DFT results

With r²SCAN, we obtain for GdVO₄ in I4₁/amd, #141 a G (polycrystalline average) of 48.6 GPa, an E (polycrystalline average) of 130 GPa, an isotropic Poisson's ratio of 0.338, a stiffness matrix element C11 of 241 GPa, a stiffness matrix element C12 of 45.6 GPa and a stiffness matrix element C13 of 85.6 GPa.

In experiments on NiO (Fm-3m), the band gap is 3.7 eV (rock salt). With r2SCANh, we obtain for NiO in Fm3̄m, #225 a calculated band gap of 4.02 eV.

Measurements on BiSI (Pnma) find a volume of 29.62 Å³/atom (diffraction). With MS2, we obtain for demicheleite-(I) (BiSI) a V/N of 31.9 A^3/atom.

Calculations on NaBa₂Cu₃S₅ in C2/m, #12 with HSEsol yield a calculated band gap of 1.55 eV.